Simulation summary

- CsFeS2 in Immm: PBE atomic volume 29.8 Å³/atom; vs experiment: volume 28.79 Å³/atom (diffraction)
- Cs₂FeAuF₆ in Fm-3m: r2SCAN+U formation energy per atom -2.39 eV per atom
- Li₂PdTe in Fm-3m: r2SCAN+rVV10 net spin moment 0.00 μB/atom
- Gd3InN in Pm-3m: r2SCAN net spin moment 4.38 μB/atom
- CuTaS₃ in Pnma, non-spin-polarized: r2SCAN ρ 5.68 g/cm3, cohesive energy of the solid 5.06 eV per atom
- Ca₂LaH₇ in P3m1: r2SCAN ρ 3.00 g/cm3, energy relative to competing phases 28 meV per atom, cohesive energy of the solid 3.10 eV per atom
- YHTe in P-6m2: r2SCAN+rVV10 calculated electronic band gap 1.90 eV
- Na₃HTe in Pm-3m: HSE06 calculated Eg^dir 3.74 eV
- La2Pt2Sn in P4/mbm: PBE calculated electronic band gap 0.00 eV
- Na₂ZnO₂ in Ibam: r2SCAN ρ 3.64 g/cm3, energy relative to competing phases 30 meV per atom, cohesive energy of the solid 3.37 eV per atom
- KNaTiF₆ in P4/nmm, ion: Na, by: interstitial: the learned potential PET-MAD (on structures that it relaxed and DFT didn't) ML-potential diffusion barrier for interstitial Na 0.54 eV
- molybdenum difluoride dioxide in Fmm2: HSE06 calculated Eg^dir 5.54 eV
- Na₂GeOsO₆ in P2₁/c: r2SCAN maximum local magnetic moment 0.90 μ_B, magnetisation μ0M 0.23 T, abs(P(EF)) 100 %, energy gain of the FM state over the most stable alternative spin configuration 22 meV per magnetic atom
- Ti₅Se₈ in P-3m1: PBEsol calculated electronic band gap 0.00 eV
- iron(III) chloride in R-3c, transition: Néel: r2SCAN+U fit to orders, Monte Carlo Néel point from a spin-model fit to magnetic orders 334 K; vs experiment: FeCl3 (R-3): Néel temperature 8.76 K (spiral magnetic order, zero field)
- Cs₄BiSbCl₁₂ in R3m: r2SCAN+rVV10 ρ 3.76 g/cm3, energy relative to competing phases 24 meV per atom, cohesive energy of the solid 3.06 eV per atom